## Fe₄Pt (#139)
DFT (r2SCAN) results
atomic volume: 13 Å³ per atom

## AsTeSe₂ (#1)
optB86b-vdW results
atomic volume: 30 Å³ per atom

## Zr₂FeCo₃ (#166)
DFT (r2SCAN) results
atomic volume: 14 Å³ per atom

## Sr3Sc4O9 (R3)
DFT (r2SCAN) results
atomic volume: 14 Å³ per atom

## Zn₂CrN₃ (#36)
DFT (r2SCAN) results
atomic volume: 11 Å³ per atom

## C15 LaPt₂
DFT (r2SCAN) results
atomic volume: 20 Å³ per atom
observed: volume = 19.43 Å³/atom (diffraction)

## CaRh5As3 (Cmcm)
DFT (r2SCAN) results
atomic volume: 17 Å³ per atom

## RuNbO₄ (#109)
DFT (r2SCAN) results
atomic volume: 11 Å³ per atom

## Th₂N₂Te (#139)
DFT (r2SCAN) results
atomic volume: 22 Å³ per atom
observed: volume = 21.81 Å³/atom (diffraction)

## C15 ThMg₂
DFT (r2SCAN) results
atomic volume: 26 Å³ per atom
observed: volume = 26.23 Å³/atom (diffraction)

## Co₁₃Ni₃ (#38)
DFT (r2SCAN) results
atomic volume: 11 Å³ per atom

## Ga4GeSb2Se (I-4)
DFT (r2SCAN) results
atomic volume: 26 Å³ per atom

## Ag₂HgGeO₄ (#42)
DFT (r2SCAN) results
atomic volume: 15 Å³ per atom

## K2Se3 (Cmc21)
DFT (r2SCAN) results
atomic volume: 31 Å³ per atom
observed: volume = 30.89 Å³/atom (diffraction)

## Sc3Ga (P63/mmc)
DFT (r2SCAN) results
atomic volume: 21 Å³ per atom

## Sr₃Ni₂O₅ (#71)
DFT (r2SCAN) results
atomic volume: 14 Å³ per atom

## PdIrO₄ (#10)
DFT (r2SCAN) results
atomic volume: 11 Å³ per atom

## CaZrN2 (R-3m)
DFT (r2SCAN) results
atomic volume: 13 Å³ per atom

## RbCu2S3 (C2/m)
r2SCANh results
atomic volume: 26 Å³ per atom

## Hf₃SiO₈ (#215)
r2SCAN0 results
atomic volume: 10 Å³ per atom

## BaPd₃O₆ (#65), ISPIN = 1
DFT (r2SCAN) results
atomic volume: 13 Å³ per atom

## Ba2TiS4 (Pnma)
r2SCAN+rVV10 results
atomic volume: 27 Å³ per atom
observed: volume = 27.27 Å³/atom (diffraction)

## ThGeSe (#139)
DFT (r2SCAN) results
atomic volume: 24 Å³ per atom

## Au₇CdAl₂ (#139)
DFT (r2SCAN) results
atomic volume: 18 Å³ per atom